Calculated properties

According to HSE06, monoclinic Rb2PdHg2Cl8 in C2/m has a theoretical E_g of 3.37 eV. At the HSE06+D3(BJ) level, monoclinic GeS2 (germanium disulfide) in P21/c (remark: without LO-TO splitting) shows a highest optical phonon frequency at Γ of 450 cm⁻¹. According to r²SCAN, rhombohedral KNO3 (potassium nitrate) in R3m (+0.5% biaxial strain in the (10-10) plane) has a m_h* (harmonic average over directions) of 3.499 m_0, an energy relative to the unstrained structure of -0.076 meV atom⁻¹ and an average of the two in-plane principal stresses (tension taken as positive) of 0.146 GPa. According to r²SCAN, La2GaSi3 in C2 has a volume of 22.2 Å³ per atom. According to r²SCAN+D4, cubic CaF2 (calcium fluoride) in Fm-3m (-1% uniaxial strain along [110]) has a volume of 13.3 Å³ per atom. In experiments on unstrained CaF2 (Fm-3m), the volume is 13.50 Å³/atom (100 K, diffraction). At the PET-MAD-S 1.6 (machine-learned potential) level, B2 NiAl in Pm-3m (+2% uniaxial strain along [110]) shows an energy relative to the unstrained structure of 2.626 meV atom⁻¹ and a uniaxial stress σ (positive in tension) of 3.634 GPa. At the r²SCAN level, rhombohedral Ca2PtB in R3m (remark: doubtful) shows a mean Fermi speed of 3.763 10⁵ m/s and a bulk resistivity × MFP, c direction of 32.65 10⁻¹⁶ Ω m². According to PBEsol, monoclinic Li2CdSiSe2STe in Cm (+0.8% biaxial strain in the (001) plane) has an energy relative to the unstrained structure of 0.511 meV atom⁻¹ and an average of the two in-plane principal stresses (tension taken as positive) of 0.424 GPa. At the HSE06 level, SnSSe in I41md (+1.5% uniaxial strain along [110], other dimensions held) shows a theoretical E_g of 1.44 eV. Experimentally, SnSSe (alloy, P-3m1) has a band gap of 1.59 eV (nanostructure, diffuse reflectance). At the HSE06 level, NiPdAu2Sn8 in I4/mmm shows a bulk modulus of 80 GPa. According to PBEsol, orthorhombic ScRuGa in Imma has a near-Fermi-level density of states (DOS, window half-width ≈ 0.2 eV) of 0.696 states/eV per atom, a G_VRH of 62.23 GPa, an isotropic Young's modulus in the Voigt–Reuss–Hill (VRH) scheme of 164.1 GPa, an intraband plasma frequency ω_p (isotropic average) of 3.769 eV, an orientationally averaged ρλ figure of merit of 14.07 10⁻¹⁶ Ω m² and a ν (Hill average) of 0.319. According to PBEsol, Rb2InBiI6 in R3 (at 1 GPa) has an a-axis lattice constant of 8.667 Å, a unit cell dimension c of 19.89 Å, a density of 4.837 g/cm³, a nearest-neighbor distance averaged over all atoms of 3.164 Å, a shortest center-to-vertex distance in the I coordination polyhedron of 3.043 Å and a maximum distance from I to its first-shell neighbors of 3.177 Å. According to r²SCAN+D3(BJ), monoclinic HfZrS3Se in Pm has a volume of 23.3 Å³ per atom. At the r²SCAN+D3(BJ)-ATM level, orthorhombic NaYSeTe in I212121 shows a theoretical minimum direct band gap of 2.743 eV. At the PET-OMat-S (machine-learned potential) level, monoclinic MgSnO3 (magnesium metastannate) in P21/m (remark: without LO-TO splitting) shows a highest optical phonon frequency at Γ of 679 cm⁻¹. According to PBEsol, LiNbO3-type magnesium titanate has a m_h* (harmonic average over directions) of 1.851 m_0, a G_VRH of 84.95 GPa, an isotropic Young's modulus in the Voigt–Reuss–Hill (VRH) scheme of 219.0 GPa, an elastic stiffness constant C11 of 320.9 GPa and an elastic stiffness constant C12 of 130.1 GPa. At the r²SCAN level, rhombohedral Ba3As2O8 in R-3m shows a volume of 15.8 Å³ per atom. When it is measured, the volume is 15.63 Å³/atom (diffraction). At the OFR2 level, anti-CdI2-type Ti2O in P-3m1 (-2% uniaxial strain along [1-100]) shows a theoretical E_g of 0.00 eV. At the HSE06 level, rhombohedral NaYSSe in R3m (remark: without LO-TO splitting) shows a highest optical phonon frequency at Γ of 264 cm⁻¹. At the HSE06 level, tetragonal Y2ScMg in P4mm shows an E_f of -0.02 eV/atom. According to HSE06, triclinic GePb2SiC3Sn in P1 has an E_f of 0.89 eV/atom. At the PBEsol level, cubic ZrRhSb in F-43m shows a volume of 20.4 Å³ per atom. At the PBEsol level, cubic WFeCoSi in F-43m shows a bulk modulus of 270 GPa. According to DD-r²SCANH, rhombohedral CoI3 in R-3 (at 6 GPa) has a theoretical minimum direct band gap of 1.387 eV.